DFT results

formula, space group, functional, result, expt.
monoclinic AgP₂, P2₁/c, r²SCAN, lowest optical-branch frequency at the BZ center (negative for an imaginary mode) 53.08 cm-1; directionally averaged lattice thermal conductivity κL at 300 K 1.259 W m-1 K-1; orientation-averaged phonon thermal conductivity at 300 K for isotopically pure material 1.260 W m-1 K-1, "thermal conductivity 1.2 W/(m K) (polycrystal, 295 K, less the electrons' part, lattice part of the measured thermal conductivity)"
tetragonal Nb₄Co₄Ga₂BiSb, I4̄, MACE-MPA-0 (machine-learned potential), lowest optical-branch frequency at the BZ center (negative for an imaginary mode) 95.89 cm-1, -